Calculated properties

Compound & Symmetry & System & Theory & Remark & Result & experiment \\
\hline
Ge3Si3N8 & R3 & +1.2% biaxial strain in the (10-10) plane & MACE-MPA-0 (machine-learned potential) & - & strain energy 4.028 meV per atom; ⟨σ$_{∥}$⟩ (tension positive) 4.946 GPa & - \\
rocksalt HfN & - & - & PW91 & - & electronic DOS in a window of about ±0.2 eV centered on the Fermi energy 0.312 states/eV per atom; average Fermi velocity 10.65 10⁵ m/s; arithmetic mean of the Voigt and Reuss shear moduli 157.3 GPa; Young's modulus E in the Hill approximation 395.4 GPa; C$_{11}$ 587.3 GPa; C$_{12}$ 113.1 GPa & shear modulus 202 GPa (cubic), Young's modulus 411 GPa (rock salt), C11 679 GPa (rock salt), C12 119 GPa (rock salt) \\
Ga3 In1 S4 & P3m1, #156 & biaxially strained by +2% in the (0001) plane & rev-vdW-DF2 & - & calculated E$_{gap}$ 0.8 eV & - \\
K4 S4 Sn1 & P$\bar{4}$3m, #215 & biaxially strained by -0.75% in the (001) plane & RPBE & - & CBM effective mass 0.46 m0 & - \\
Co1 Ni1 Si2 & P4/mmm, #123 & in the unit cell of RuCoSi$_{2}$ & r2SCAN & - & electronic DOS in a window of about ±0.2 eV centered on the Fermi energy 0.569 states/eV per atom; average Fermi velocity 4.071 10⁵ m/s & - \\
Ga2AlNAs2 & P3m1 & +0.75% biaxial strain in the (0001) plane & PBE & - & mean atomic volume 20 Å³ per atom & - \\
Mo2 Re1 S8 W1 & - & isolated sheet & RPBE & - & vacuum work function 4.2 eV & - \\
Co3 Pt1 Rh1 & R3m, #160 & ε$_{biax}$ = +1.6% in the (0001) plane, all other strains zero & MACE-MPA-0 (machine-learned potential) & - & strain energy 10.69 meV per atom; ⟨σ$_{∥}$⟩ (tension positive) 7.904 GPa & - \\
Ge2 S1 Se1 & Pmn2$_{1}$, #31 & ε$_{biax}$ = +2.4% in the (010) plane, all other strains zero & HSE06@PBE & - & calculated E$_{gap}$ 1.7 eV & unstrained Ge2 S1 Se1 (alloy, Pnma): band gap 1.28 eV (optical absorption) \\
Ca3 Mn1 O4 & Pm$\bar{3}$m, #221 & - & MACE-MPA-0 (machine-learned potential) & - & mean atomic volume 13 Å³ per atom & - \\
In1 Sn3 & Fm$\bar{3}$m, #225 & - & PBEsol & - & electronic DOS in a window of about ±0.2 eV centered on the Fermi energy 0.582 states/eV per atom & - \\
Ga1 In3 S1 Se3 & P3m1, #156 & - & PBE+D3(BJ) & - & hole effective mass (harmonic mean over directions) 0.146 m0; arithmetic mean of the Voigt and Reuss shear moduli 16.13 GPa; Young's modulus E in the Hill approximation 40.76 GPa; C$_{11}$ 70.70 GPa; C$_{12}$ 24.16 GPa & - \\
Ge6 Si5 Sn1 & Pm, #6 & uniaxially strained by +1.6% along [100] & r2SCAN & - & unit-cell parameter a 7.019 Å; lattice parameter b 3.970 Å; c 9.745 Å; calculated density 4.250 g/cm³; mean nearest-neighbour distance 2.416 Å; shortest bond length from Si to its first coordination sphere 2.376 Å & - \\
As1 P1 Se2 Te1 & - & isolated sheet & HSE06 & doubtful: the step to a band edge, which was taken from another method's bands, may not hold here & calculated E$_{g}$ (direct) 0.713 eV & - \\
O4 Si1 Zr1 & Cmmm, #65 & - & rev-vdW-DF2 & - & calculated E$_{gap}$ 1.4 eV & O4 Si1 Zr1 (phase not stated): band gap 6.5 eV \\
Bi1 S6 Sb3 & Cm, #8 & - & PBE+D3(BJ) & - & mean atomic volume 24 Å³ per atom & - \\